DFT results

We ran an optimally tuned hybrid with spin-orbit coupling on Tl3VS4 (space group I-43m, #217) (r2SCAN+rVV10 optimized structure) and found that its calculated E_g is 2.67 eV. Experiment gives it an optical gap of 1.8 eV (optical transmittance edge).

When Heusler Mn2VAl (space group Fm-3m) is calculated with DFT-PBE, the E_f is -0.30 eV per atom.

When cubic Hf3N4 (space group I-43d) is calculated with vdW-DF-cx, the C33 is 475 GPa, the C44 is 146 GPa and the C66 is 146 GPa.

We ran BLYP on PbFCl-type BiOBr (remark: it relaxed far from the starting structure) and found that its E_f is -1.10 eV per atom. In experiments on it, the formation enthalpy is -297 kJ/mol, or -1.03 eV/atom.

When GaBr3 (space group P21/c, #14) is calculated with SCAN, the a-axis length is 8.982 angstrom, the cell length b is 5.698 angstrom, the cell parameter along the c axis is 11.118 angstrom and the unit cell parameter beta is 107.89 °.

When Na3WO4Cl (space group P4/nmm, #129) is calculated with RPBE, the average volume per atom is 18.6 Å³ per atom. As measured, it has a volume of 16.83 Å³/atom (293 K, diffraction).

We ran an optimally tuned hybrid with spin-orbit coupling on pyrochlore Y2Ti2O7 (r2SCAN-optimized structure) and found that its calculated E_g is 4.84 eV.

We ran DFT-r2SCAN on zinc-blende ZnSe (space group F-43m, #216) and found that its highest zone-center phonon frequency with LO-TO splitting is 248 cm⁻¹ and its longitudinal optical phonon frequency at the Γ point is 248 cm⁻¹. Experiment gives it a zone-centre LO phonon of 250 cm⁻¹ (zincblende, 298 K).

We ran vdW-DF3-opt2 on KSi2P3 (space group C2/c, #15) and found that its a-axis length is 10.145 angstrom, its cell length b is 10.145 angstrom, its cell parameter along the c axis is 20.976 angstrom and its unit cell parameter beta is 96.95 °.

When antifluorite Be2B is calculated with DFT (LDA), the K_0 is 157 GPa. Measurements on it find a bulk modulus of 126 GPa (ceramic, ultrasonic velocity).

When O'3-NaNiO2 is calculated with vdW-DF-cx, the E_f is -1.21 eV per atom.

We ran SCAN on Y2Mo4O15 (space group P21/c) and found that its a-axis length is 6.788 angstrom, its cell length b is 9.586 angstrom, its cell parameter along the c axis is 10.560 angstrom and its unit cell parameter beta is 105.26 °. Experimentally, it has a = 6.811, b = 9.583, c = 10.512 Å (monoclinic, single crystal, 293 K, single-crystal X-ray diffraction, on the paper's own axes).